Simulation summary

When Na3Li3CdBr8 [C2/m] (+1.5% biaxial strain in the (100) plane) is calculated with PW91 (remark: doubtful), the hole mass (harmonic mean over directions) is 1.512 m_e.
When BaMgSe2O7 [Ama2] is calculated with SevenNet-0+D3(BJ) (machine-learned potential) (remark: without LO-TO splitting), the highest zone-center phonon is 820 cm-1.
When sodium ferrite (NaFeO₂) [#12] (uniaxial strain ε = +1% along [001]) is calculated with PBEsol, the magnetic moment is 0.00 μB/atom. In the lab, unstrained NaFeO2 (R-3m) shows a saturation moment per atom of 1.25 μB (in a saturating field, pulsed-field magnetization to 25 T).
We ran SevenNet-l3i5 (machine-learned potential) on NiAgAl₃ [#156] and found that its bulk modulus is 114 GPa.
When LiZr₂NiIn [#65] (biaxial ε_∥ = +1%, (001) plane) is calculated with LAK, the calculated band gap is 0.00 eV.
We ran r2SCAN on awaruite (Ni₃Fe) (2.5 GPa) and found that its density of states within about 0.2 eV of the Fermi level is 0.594 states/eV per atom, its mean Fermi velocity is 3.824 10⁵ m/s, its spin polarisation near the Fermi level is -56.89 % and its largest spin moment on one atom is 3.154 μB. When Ni3Fe (Pm-3m) at ambient pressure is measured, the ordered moment is 3 μB (for Fe, ordered alloy, approximate value, neutron scattering).
We ran rev-vdW-DF2 on an atomically thin sheet of gallium telluride (GaTe) (both in-plane lattice constants changed by +0.75%) and found that its hole mass (harmonic mean over directions) is 1.720 m_e, its energy relative to the unstrained cell is 0.899 meV/atom and its mean in-plane stress, positive in tension is 0.511 N/m.
When YCrSi₂O₇ [#67] is calculated with PBE+U, the largest spin moment on one atom is 2.890 μB.